Computed values

## Cu$_3$Pt$_2$Co$_3$ (P$\bar{4}$m2), uniaxial [001] strain of +1.5%
DFT (PBEsol) results
mean atomic volume: 12.1 A^3/atom

## zincblende gallium bismide (F$\bar{4}$3m), -3% (110) biaxial strain
revPBE results
mean atomic volume: 33.0 A^3/atom

## Al$_3$CuNi (P3m1), at 10 gigapascals
EAM (force field) results
mean atomic volume: 14.3 A^3/atom

## ordered Sn$_{0.25}$Ge$_{0.75}$ (R3m), -0.5% (0001) biaxial strain
GFN1-xTB (tight binding) results
mean atomic volume: 26.0 A^3/atom

## Zn$_2$CaAs$_2$ (P$\bar{3}$m1)
r2SCAN meta-GGA results
mean atomic volume: 20.9 A^3/atom
expt.: volume = 21.03 Å³/atom (diffraction)

## L10 FeNi (P4/mmm), +2.4% (001) biaxial strain
MEAM (force field) results
mean atomic volume: 11.8 A^3/atom
expt.: unstrained FeNi (P4/mmm): volume = 11.49 Å³/atom (diffraction)

## L12-ordered PtFe$_3$, uniaxial [001] strain of +1%
MEAM (force field) results
mean atomic volume: 12.6 A^3/atom
expt.: unstrained PtFe3 (Pm-3m): volume = 12.97 Å³/atom (diffraction)

## rhombohedral graphite (C) (R-3m), started as R-3m (form 2)
GFN1-xTB (tight binding) results
mean atomic volume: 8.6 A^3/atom
expt.: volume = 8.74 Å³/atom (diffraction)

## NbNaSeS (P$\bar{6}$m2), uniaxial [0001] strain of -2.25%
MACE-MPA-0 (machine-learned potential) results
mean atomic volume: 19.3 A^3/atom

## Sn$_2$NiCoCu$_4$ (Amm2), uniaxial [001] strain of +2.4%
DFT-LDA results
mean atomic volume: 13.0 A^3/atom

## Sn2CSi (R3m)
DFT (PBE) results
mean atomic volume: 22.5 A^3/atom

## Al$_3$B$_5$As$_8$ (Pm)
DFT-LDA results
mean atomic volume: 16.1 A^3/atom